When HfZrSiGeO8 (I-4m2) is calculated with RPBE, the calculated widest gap near the Fermi level is 4.584 eV and the calculated gap between filled and empty levels is 4.584 eV. We ran PBE on Al1 In4 P5 (R3m) and found that its calculated band gap is 0.77 eV. When Al0.2In0.8P (P63mc) is measured, the band gap is 1.8 eV (nanostructure, 300 K, broad cathodoluminescence peak assigned to the shell). When Cd incorporated on the Li sublattice (next to 4 Ga and 4 Li) in Au1 Ga1 Li2 (F-43m) (sublattice concentration 1/16) is calculated with PBE, the density of states within about 0.4 eV of the Fermi level is 0.299 states/eV per atom. We ran PBE0@PBE on the (0001) face of β-Si3N4 (4.4 Å thick) and found that its calculated band gap is 3.35 eV. In experiments on bulk Si3N4 (amorphous), the band gap is 5.0 eV (298 K). We ran SevenNet-l3i5+D3(BJ) (machine-learned potential) on a sheet of Bi2Sb2S3Te2Se (Cm) (1 layer) and found that its cleavage energy is 0.44 J/m². We ran r²SCAN on neutral antisite Al on the In sublattice in Al1 In1 N2 (P3m1) (36-atom host supercell) and found that its mean outward shift of the defect site's first shell of neighbours is -0.202 Å and its largest shift of a host atom is 0.221 Å. When the neutral O vacancy (4-fold site) in Ge2 Mg1 O6 Zn1 (R3) (40-atom host supercell) is calculated with SCAN, the calculated widest gap near the Fermi level is 2.781 eV and the calculated gap between filled and empty levels is 2.781 eV. We ran optB86b-vdW on the (11-20) face of C1 Ge1 Si2 (P3m1) (7.1 Å thick) and found that its electron affinity is 4.52 eV. We ran PBEsol on a neutral Ni vacancy in NiSi (Pmmn) (32-atom cell) and found that its density of states within about 0.4 eV of the Fermi level is 0.304 states/eV per atom. We ran PW91 on the (001) face of Ag1 Zr2 (I4/mmm) (11.9 Å thick) and found that its density of states within about 0.2 eV of the Fermi level is 1.335 states/eV per atom. We ran PBE+D3(BJ) on Ga3 S1 Se2 (Cm) and found that its lattice constant a is 15.88 Å, its lattice constant b is 3.724 Å and its lattice constant c is 11.66 Å. When the (110) surface of SiO2 (I-4) (12.5 Å film) is calculated with PBE, the ionization potential is 8.11 eV. Experimentally, SiO2 (amorphous) has an ionisation energy of 9.4 eV. We ran WC on the (010) surface of Ta3CN2 (Amm2) (18.3 Å film) and found that its work function is 4.28 eV. When Bi1 Na2 O4 Sb1 (C2) is calculated with PBE (remark: doubtful), the static permittivity is 18.6. When the (110) face of As1 Ga3 N2 (Cmc2_1) (10.3 Å thick) is calculated with HSE03, the ionization potential is 5.77 eV. When the (111) face of bcc K (13.6 Å thick) is calculated with MACE-MPA-0 (machine-learned potential), the surface energy is 0.08 J/m². Experiment gives K (Im-3m) a mean surface energy of 0.12 J/m².